Ir2NbTa (P4/mmm); r²SCAN; calculated band gap 0.00 eV
Zr4HfO10 (R-3m); GGA-PBEsol; volume 10.8 Å³/atom
MnCoPdNi (Pmm2), +4.5% biaxial strain in the (001) plane; RPBE; density of states within about 0.2 eV of the Fermi level 0.785 states/eV per atom; mean Fermi velocity 3.043 10⁵ m/s; spin polarisation near the Fermi level -51.37 %; largest spin moment on one atom 3.422 μB
rock-salt lead(II) selenide (Fm-3m); GGA-PBEsol; calculated band gap 0.17 eV; vs measured: band gap 0.27 eV (powder, diffuse reflectance)
Ru (ruthenium metal) (Fm-3m); r²SCAN+rVV10; bulk modulus 342 GPa; vs measured: Ru (P63/mmc): bulk modulus 320 GPa
InAlO3 (R-3); WC; volume 10.7 Å³/atom
β-titanium; GGA-PBEsol; density of states within about 0.2 eV of the Fermi level 2.160 states/eV per atom; mean Fermi velocity 3.110 10⁵ m/s; elastic constant C11 101.3 GPa; elastic constant C12 120.2 GPa; elastic constant C44 38.58 GPa
WZrHfC (P-6m2), -3% uniaxial strain along [0001], other dimensions held; TPSS; calculated band gap 0.00 eV
SnTiBa2O6 (P4/mmm), on the lattice of Pb2TiSnO6; GGA-PBEsol (remark: without LO-TO splitting); highest zone-center phonon frequency 752 cm-1
PbGeCSi (R3m), at 4 GPa; SevenNet-l3i5 (machine-learned potential); volume 17.7 Å³/atom
Al2Ga3InSb6 (Cm); MACE-MPA-0 (machine-learned potential); volume 30.8 Å³/atom
BiScSb2Se6, nanosheet; r²SCAN; hole mass (harmonic mean over directions) 0.950 m_e
cubic GeTiO3; MACE-MPA-0 (machine-learned potential) (remark: without LO-TO splitting); highest zone-center phonon frequency 521 cm-1
SnGe5Se2Te4 (Cm), +1% uniaxial strain along [001]; PET-OMat-S (machine-learned potential); volume 28.0 Å³/atom
Sn2GeSi (R3m); TPSS; volume 28.7 Å³/atom
Cd4HgSe5 (I-4m2), +1% biaxial strain in the (100) plane; GGA-PBEsol; energy relative to the unstrained cell 1.176 meV/atom; mean in-plane stress, positive in tension 0.764 GPa
Cu5Co9 (P3m1); GGA-PBEsol; volume 10.7 Å³/atom
SbB7N8 (Pmm2); PBE+D3(BJ); density of states within about 0.4 eV of the Fermi level 0.154 states/eV per atom
MoW3O12 (Cm), at 2.5 GPa; HSE06@PBE; calculated band gap 2.76 eV
AlAg2Co (P3m1), no spin; GGA-PBE; volume 15.2 Å³/atom
FePd3 (I4/mmm); MACE-MPA-0 (machine-learned potential) (remark: without LO-TO splitting); highest zone-center phonon frequency 200 cm-1
SnCaCu2Se4 (I-42m); LDA+U; mean electron effective mass 0.12 m_e
CdSnO3 (C2/m), -2% biaxial strain in the (001) plane; PET-OMAD-S (machine-learned potential); energy relative to the unstrained cell 4.904 meV/atom; mean in-plane stress, positive in tension -2.977 GPa
ZrTiO4 (I-4m2); GGA-PBE; density 4.278 g/cm³; mean distance to the nearest neighbour 1.999 Å; lattice constant a 3.919 Å; lattice constant c 10.26 Å; mean distance from the Zr site to its 6 nearest neighbours 2.092 Å; vs measured: ZrTiO4 (orthorhombic, Pbcn): density 5.06 g/cm³